Simulation summary

Li2CeN2 (space group No. 164) | r2SCAN | volume: 12.0 Å³/atom
Sc3GeN2 (space group No. 194) | r2SCAN | volume: 14.0 Å³/atom
LaOBr (space group No. 129) | r²SCAN+rVV10 | volume: 21.2 Å³/atom [experiment: volume = 21.31 Å³/atom (diffraction)]
MgIn2S4 (space group Imma) | r2SCAN | volume: 22.2 Å³/atom [experiment: MgIn2S4 (Fd-3m): volume = 21.80 Å³/atom (diffraction)]
ZnMnTe2 (space group No. 115) | r²SCAN+rVV10 | volume: 29.4 Å³/atom
Ni8Ge2B3 (space group No. 59) | r2SCAN | volume: 9.8 Å³/atom [experiment: volume = 10.26 Å³/atom (diffraction)]
HfH2S (space group P-3m1) | r²SCAN+rVV10 | volume: 11.9 Å³/atom
SnTaS2 (space group No. 194) | r²SCAN+rVV10 | volume: 20.7 Å³/atom [experiment: volume = 20.49 Å³/atom (diffraction)]
K2VF5 (space group P4/mmm) | r2SCAN | volume: 17.3 Å³/atom
Sb2OSe2 (space group No. 129) | vdW-DF-cx | volume: 21.9 Å³/atom
Hf3GaC2 (space group No. 194) | r2SCAN | volume: 15.0 Å³/atom
Sc4GeTe4 (space group No. 12) | r²SCAN+D4 | volume: 26.6 Å³/atom
Pd3Se4 (space group No. 227) | r2SCAN | volume: 20.9 Å³/atom
Bi4Te5S (space group No. 8) | r²SCAN+D4 | volume: 34.0 Å³/atom
AuCrO4 (space group No. 2) | r²SCAN+U | volume: 11.5 Å³/atom
In2SnTe (space group I-42d) | r2SCAN | volume: 36.5 Å³/atom
CoHf2N2 (space group No. 139) | r2SCAN | volume: 11.7 Å³/atom
Ti2Pd2Au (space group No. 63) | PBEsol | volume: 15.5 Å³/atom
BaCuSn2 (space group No. 63) | r²SCAN+rVV10 | volume: 26.9 Å³/atom
CsNaF2 (space group No. 63) | r²SCAN+rVV10 | volume: 20.1 Å³/atom
LiMn16O32 (space group No. 6) | r²SCAN+U | volume: 11.1 Å³/atom
ZnBeO2 (space group Pna21) | r²SCAN+rVV10 | volume: 8.9 Å³/atom
Bi2SnO5 (space group No. 62) | r²SCAN+rVV10 | volume: 14.9 Å³/atom
Li4Zn3In (space group No. 115) | r2SCAN | volume: 15.4 Å³/atom